Simulation summary

PBE0 run on cubic BaZrO3 in Pm-3m finished: calculated bandgap energy = 5.42 eV; vs experimental value: band gap = 5.0 eV (perovskite, powder, optical spectroscopy)